DFT results

In3P2As (space group Cm) was studied in MACE-MPA-0 (machine-learned potential), where its bulk modulus equals 61 GPa.
Within PBE+D3(BJ), CuSnO2 (space group P4mm) is found to have a bulk modulus of 40 GPa.
Within r2SCAN, Pb2SnSe3 (space group P-3m1) is found to have a bulk modulus of 52 GPa.
Within PBEsol, rock-salt zinc telluride is found to have a bulk modulus of 65 GPa. Measurements on ZnTe (zincblende, F-43m) find a bulk modulus of 51 GPa.
lithium hydroxide (space group P4/nmm) was studied in MACE-MPA-0+D3(BJ) (machine-learned potential), where its bulk modulus equals 31 GPa. In experiments on it, the bulk modulus is 11.4 GPa (neutron powder diffraction).
Ni8SiGe7 (space group Pm) was studied in SevenNet-0 (machine-learned potential), where its bulk modulus equals 136 GPa.
Within r2SCAN, Ba2OsGaO6 (space group Fm-3m) (remark: not the ground state) is found to have a bulk modulus of 173 GPa.
ScLiSn (space group F-43m) was studied in PET-MAD-S 1.6 (machine-learned potential), where its bulk modulus equals 53 GPa.